Benchmark for half-Heusler TmNiSb

### Lattice thermal conductivity at 300 K
| source | value | notes |
|---|---|---|
| experiment | 4.4 W/(m K) | thermal conductivity, 295 K, measured total |
| r2SCAN | 11 W/(m K) | calculated |

### Band gap
| source | value | notes |
|---|---|---|
| experiment | 0.26 eV | polycrystal, 97% dense, Arrhenius fit of the intrinsic resistivity above 750 K |
| WC | 0.00 eV | calculated |
| PBEsol | 0.00 eV | calculated |
| PBE | 0.00 eV | calculated |
| r2SCAN | 0.00 eV | calculated |
| HISS | 0.00 eV | calculated |
| HSE06 | 0.00 eV | calculated |

### Lattice constant a
| source | value | notes |
|---|---|---|
| experiment | 6.241 Å | diffraction |
| PBEsol | 6.256 Å | calculated |